compound  space group  system  method  remark  volume [Å³ per atom]  experimental value
Sn3Si2  R3m  +1.6% uniaxial strain along [11-20]  PBEsol  -  28.7  -
TiNbZrS3Se3  R3  -  rev-vdW-DF2  -  21.3  -
In2SeS  P2/m  -  AM05  -  25.3  -
Ta3NbSn2O12  P1  -  MACE-MPA-0 (machine-learned potential)  -  13.5  -
Pb4Sn3S7  Imm2  -4.5% uniaxial strain along [100]  PET-OMat-S (machine-learned potential)  -  25.7  -
Nb2MnIn  P4/mmm  -1% biaxial strain in the (001) plane  MACE-MPA-0 (machine-learned potential)  -  17.3  -
Cs4Se2TeS3  Cc  P1 order with 38% unlike pairs  PBEsol  -  35.4  -
Au3BiO6  Cmmm  -  PBEsol  -  13.7  -
In6S7  P21/m  -  r2SCAN  -  23.4  volume 22.86 Å³/atom (diffraction)
Sc2GeTe  P3m1  P3m1 order with 25% unlike pairs  MACE-MPA-0 (machine-learned potential)  -  23.7  -
C5H4Br2OS2  C2/c  at 2 GPa  rVV10  -  13.3  C5H4Br2OS2 (C2/c) at ambient pressure: volume 15.00 Å³/atom (100 K, diffraction)
SrSnSb2O8  C2/m  -  SevenNet-l3i5 (machine-learned potential)  -  16.4  -
stibnite-type bismuth(III) sulfide  -  +1.5% biaxial strain in the (100) plane  r2SCAN+D3(BJ)  -  25.4  unstrained Bi2S3 (Pnma): volume 25.11 Å³/atom (diffraction)
RuPt6Ag3  P3m1  -  r2SCAN  -  15.6  -
Sr2CoWO6  Fm-3m  -0.8% biaxial strain in the (001) plane  PBEsol  -  12.0  unstrained Sr2CoWO6 (P21/c): volume 12.39 Å³/atom (diffraction)
Hf3Sn  Pm-3n  -  HSE12s  -  21.4  -
BiAlCl6  R-3  -  r2SCAN  -  24.5  BiAlCl6 (P21/c): volume 29.79 Å³/atom (diffraction)
C2N2Te  Cmce  -  rVV10  -  21.7  -
CaCu2O3  Pmmn  +1% biaxial strain in the (001) plane  r2SCAN  -  12.3  -
Nb8Si  I4/mmm  -  PBEsol  -  17.0  -
VNO2F6  Cmmm  at 0.5 GPa  PET-OMAD-S+D3(BJ) (machine-learned potential)  -  12.4  -
Ta5NbMo6  Immm  -4.5% biaxial strain in the (100) plane  PBEsol  -  15.6  -
antiperovskite Ca3SnO  -  at 0.5 GPa  r2SCAN+D3(BJ)  -  21.9  Ca3SnO (Pm-3m) at ambient pressure: volume 22.59 Å³/atom (diffraction)
KLiTlBi  R3m  -  r2SCAN  -  33.6  -
Y2Ni4In3  P-3m1  -  r2SCAN  -  17.8  -
RhPt2AlGa  Cmmm  +2.4% biaxial strain in the (100) plane  r2SCAN  -  15.0  -
TiAlTa2O8  I-4  -  SevenNet-l3i5 (machine-learned potential)  -  10.2  -
Pt5Zn  P4/mmm  -  r2SCAN  -  14.9  -
NbCoNiAl  F-43m  -  PBEsol  -  12.8  -
VNi7  Fm-3m  +3% biaxial strain in the (001) plane  LDA  doubtful  10.4  -
Pb5STe2Se2  Imm2  -  HSE06  -  30.9  -
CrVHfN3  P3m1  -  SevenNet-0 (machine-learned potential)  -  9.7  -